| formula | space group | case | functional | remark | result | experiment |
|---|---|---|---|---|---|---|
| AgSn | P4/mmm, No. 123 | - | PBE | - | DOS near EF (about ±0.2 eV) 0.386 states/eV per atom; mean carrier speed at the Fermi energy 11.50 10⁵ m/s | - |
| ZnInGaTe4 | C2 | +3% biaxial strain in the (001) plane | PET-OMat-S (machine-learned potential) | - | volume 35.0 Å^3/atom | - |
| HgZn3S4 | P3m1 | - | PBE+D3(BJ) | - | hole conductivity effective mass (directional harmonic mean) 0.425 m0 | - |
| Sc2AlN3 | C2/c, No. 15 | under biaxial strain of +1.5% in the (100) plane, other dimensions fixed | PBEsol | - | mean nearest-neighbour (NN) spacing 2.148 Å; minimum first-shell distance around Al 2.111 Å; longest Al bond length in the first coordination shell 2.240 Å | - |
| arsenic(III) selenide (As2Se3) | - | 2D sheet, uniaxial ε = +1.6% along the shortest lattice translation | PBE | - | electron affinity (EA) 3.33 eV | - |
| BiSbS3 | R3m, No. 160 | - | B3PW91 | - | theoretical band-gap energy 1.20 eV | - |
| GaBAs2 | P-4m2, No. 115 | - | PBEsol | - | volume 17.8 Å^3/atom | - |
| ordered PdGe0.5Si0.5 | P2_1, No. 4 | - | PBEsol | - | unit-cell parameter a 4.963 Å; lattice parameter b 4.719 Å; c-axis length 5.113 Å; crystal density 8.750 g cm⁻³; mean nearest-neighbour (NN) spacing 2.483 Å; interaxial angle β in the conventional cell 96.37 deg | - |
| Sc2Te2ClI | P3m1 | - | PET-OMAD-S+D3(BJ) (machine-learned potential) | without LO-TO splitting | highest optical phonon frequency at Γ 289 cm-1 | - |
| Li3Ag | Fm-3m | - | revTPSS | - | theoretical band-gap energy 0.00 eV | - |
| ordered SnPtS3.5Se0.5 | P3m1, No. 156 | -2.25% (0001) biaxial strain | PBE+D3(BJ) | - | theoretical band-gap energy 0.52 eV | - |
| HfPtS2Te2 | - | 2D sheet | r²SCAN | doubtful | work function φ 4.55 eV | - |
| ordered ZnS0.5Te0.5 | R3m, No. 160 | - | HSE06@PBE | - | theoretical min. direct gap 1.136 eV | - |
| boron monophosphide (BP) | P6_3/mmc, No. 194 | uniaxially strained by -1% along [1-100] | vdW-DF-cx | - | strain-induced change in total energy 1.831 meV atom⁻¹; uniaxial stress σ (positive in tension) -3.760 GPa | - |
| ZrTi2VSi4 | Pmmm | at 3 GPa | LDA | - | DOS near EF (about ±0.2 eV) 0.574 states/eV per atom | - |
| rock-salt magnesium selenide | Fm-3m, No. 225 | - | PBE | - | incompressibility 61 GPa | bulk modulus 62.8 GPa (powder, energy-dispersive X-ray diffraction under pressure) |
| CrTiMoN3 | P3m1, No. 156 | - | PBE | doubtful | crystal density 7.052 g cm⁻³; mean nearest-neighbour (NN) spacing 2.077 Å; unit-cell parameter a 2.942 Å; c-axis length 14.95 Å; average distance from the Mo site to its 6 nearest neighbors 2.176 Å | - |
| Fe4PtNi5 | P2/m, No. 10 | -4.5% (100) biaxial strain | LAK | - | DOS near EF (about ±0.2 eV) 0.576 states/eV per atom; degree of spin polarisation around EF -57.96 %; largest on-site spin moment 3.006 μ_B | - |
| Li2MgZrO4 | I-4m2, No. 119 | +1.6% [001] uniaxial strain, lateral dimensions fixed | PET-MAD-S 1.6 (machine-learned potential) | without LO-TO splitting | highest optical phonon frequency at Γ 538 cm-1 | - |
| V2CSi | R-3m, No. 166 | fixed Nb2CSi cell | r²SCAN | - | DOS near EF (about ±0.2 eV) 1.032 states/eV per atom; mean carrier speed at the Fermi energy 2.923 10⁵ m/s | - |
| Ca2ScNbO6 | P4/mmm, No. 123 | - | BLYP | doubtful: it includes the strain energy of another functional's geometry | formation energy from the elements -3.12 eV atom⁻¹ | - |
| Mn2Pt3Ni3 | P4mm, No. 99 | - | r²SCAN | - | volume 13.2 Å^3/atom | - |
| Cd6S2SeTe3 | Cm, No. 8 | -2% (001) biaxial strain | LDA | - | theoretical band-gap energy 0.34 eV | - |
| Sr3PbTi2O9 | P-3m1 | - | LDA | doubtful | conduction-band effective mass 0.56 m0 | - |